DFT results

- half-Heusler HfPtGe (F-43m), (110) surface, 10.8 Å film: DFT (PBEsol) CBM depth below vacuum 4.25 eV
- γ-InSe, two-dimensional structure, 3 layers: DFT-LDA CBM depth below vacuum 4.81 eV [experimental value: InSe (layered, R3m): electron affinity 4.45 eV (few layers)]
- ordered Mg$_{0.25}$Zn$_{0.75}$O(100) surface (Imm2, orthorhombic), 8.6 Å film: DFT (PBEsol) CBM depth below vacuum 4.13 eV
- ordered In$_{0.6}$Ga$_{0.4}$As$_{0.8}$Sb$_{0.2}$(100) surface (Imm2, orthorhombic), 6.4 Å film: PBE+D3(BJ) CBM depth below vacuum 4.58 eV
- ordered Na$_{0.5}$Li$_{0.5}$H$_{2}$N(010) surface (Fdd2, orthorhombic), 6.3 Å film: DFT (PBEsol) CBM depth below vacuum 1.63 eV
- ordered HfSnS$_{1.5}$Se$_{2.5}$ (Cm, monoclinic), two-dimensional structure, 2 layers: r2SCAN+rVV10 (remark: doubtful) CBM depth below vacuum 5.22 eV
- magnesium tin oxide MgSn$_{5}$O$_{6}$ (Pmm2, orthorhombic), two-dimensional structure, 2 layers: r2SCAN+rVV10 (remark: doubtful) CBM depth below vacuum 3.73 eV
- NiAs-type MgTe(10$\bar{1}$0) surface (P6$_{3}$/mmc, hexagonal), 18.3 Å film: MS2 CBM depth below vacuum 4.50 eV
- Cd$_{2}$AsI(11$\bar{2}$0) surface (R3m, rhombohedral), 9.0 Å film: DFT (PBE) CBM depth below vacuum 3.91 eV
- ordered GaP$_{0.4}$As$_{0.6}$(11$\bar{2}$0) surface (R3m, rhombohedral), 6.0 Å film: r2SCAN meta-GGA CBM depth below vacuum 4.77 eV
- CuNbO3 (C2/m), (100) surface, 7.6 Å film: DFT (PBE) CBM depth below vacuum 4.28 eV
- GeSc$_{2}$SeTe$_{3}$(010) surface (Imm2, orthorhombic), 5.8 Å film: HSE06 hybrid DFT CBM depth below vacuum 3.83 eV
- AlCl3 (C2/m, monoclinic), atomically thin sheet, 4 ML: DFT-LDA CBM depth below vacuum 2.85 eV
- orthorhombic BaCl$_{2}$(001) surface (Pnma, orthorhombic), 4.7 Å film: HSE06@PBE CBM depth below vacuum 1.64 eV
- beta-CuGaO$_{2}$(100) surface, 13.3 Å film: r2SCAN meta-GGA CBM depth below vacuum 4.61 eV
- KO$_{4}$Br(001) surface (I4$_{1}$/a, tetragonal), 9.8 Å film: RPBE CBM depth below vacuum 3.89 eV
- sodium barium phosphide NaBaP (P$\bar{6}$2m, hexagonal), (10$\bar{1}$0)-oriented surface, 20.4 Å film: B3LYP CBM depth below vacuum 1.28 eV
- ordered In$_{0.5}$Al$_{0.5}$P$_{0.5}$Sb$_{0.5}$(11$\bar{2}$0) surface (R3m, rhombohedral), 10.5 Å film: DFT (PBEsol) CBM depth below vacuum 4.44 eV
- In2AlP2Sb (Imm2), (100) surface, 6.3 Å film: HSE06@PBE CBM depth below vacuum 4.52 eV
- rubidium lanthanum oxide RbLaO$_{2}$ (R$\bar{3}$m, rhombohedral), (11$\bar{2}$0)-oriented surface, 7.5 Å film: r2SCAN meta-GGA CBM depth below vacuum 0.74 eV
- ordered PbS$_{0.5}$Te$_{0.5}$(11$\bar{2}$0) surface (R$\bar{3}$m, rhombohedral), 8.7 Å film: DFT-LDA CBM depth below vacuum 3.83 eV
- hafnium oxide HfO$_{2}$ (P4$_{2}$/nmc, tetragonal), (100)-oriented surface, 12.6 Å film: HSE06@PBE CBM depth below vacuum 1.47 eV [experimental value: HfO2 (phase not stated): electron affinity 2.5 eV]
- brookite TiO2 (Pbca), (010) surface, 9.3 Å film: DFT (PBE) CBM depth below vacuum 5.24 eV [experimental value: TiO2 (phase not stated): electron affinity 4.1 eV]
- beta-TaNO(010) surface, 7.5 Å film: DFT (PBEsol) CBM depth below vacuum 2.54 eV
- NaScSTe(11$\bar{2}$0) surface (R3m, rhombohedral), 6.0 Å film: BLYP CBM depth below vacuum 3.49 eV
- tin platinum sulfide SnPtS$_{4}$ (C2/m, monoclinic), two-dimensional structure, 2 layers: r2SCAN+D3(BJ) CBM depth below vacuum 5.06 eV
- InS (P63/mmc), sheet, 3 layers: PBE+D3(BJ) CBM depth below vacuum 4.83 eV
- thortveitite-type Lu$_{2}$Si$_{2}$O$_{7}$(110) surface, 5.3 Å film: DFT (PBE) CBM depth below vacuum 2.85 eV
- ordered In$_{0.4}$Ga$_{0.2}$Al$_{0.4}$P(11$\bar{2}$0) surface (R3m, rhombohedral), 6.0 Å film: DFT (PBEsol) CBM depth below vacuum 4.95 eV
- SnGe3 (P-3m1), (10-10) surface, 14.4 Å film, hydrogen-capped: DFT (PBEsol) CBM depth below vacuum 4.07 eV
- lanthanum yttrium oxide LaYO$_{3}$ (C2/m, monoclinic), (001)-oriented surface, 17.2 Å film: HSE06 hybrid DFT CBM depth below vacuum 1.11 eV
- In2SeS (R3m), sheet, 4 layers: PBE+D3 (remark: doubtful) CBM depth below vacuum 4.58 eV